According to evGW0, scheelite-type WCaO4 has a calculated band gap of 6.90 eV.

At the DFT-HSE06 level, Ca2Si5N8 [Cc] shows a calculated band gap of 4.67 eV. As measured, it has an optical gap of 4.44 eV (monoclinic).

According to r²SCANh, MgSrBaTeO6 [F-43m] has a calculated band gap of 4.20 eV.

At the r²SCANh level, Ta3O8 [Pmma] shows a calculated band gap of 0.00 eV.

According to HSE06 with spin-orbit coupling, Cs3Ag3As2 [R-3m] has a calculated band gap of 2.00 eV.

At the DFT-HSE06 level, Ga2MoO6 [P42/mnm] shows a calculated band gap of 2.00 eV.

According to r²SCANh, ZrCuRbS3 [Cmcm] has a calculated band gap of 1.46 eV. Measurements on ZrCuRbS3 (Cmcm) find a band gap of 1.44 eV (diffuse reflectance).

At the DFT-HSE06 level, Rb12Au5Bi [Immm] shows a calculated band gap of 0.00 eV.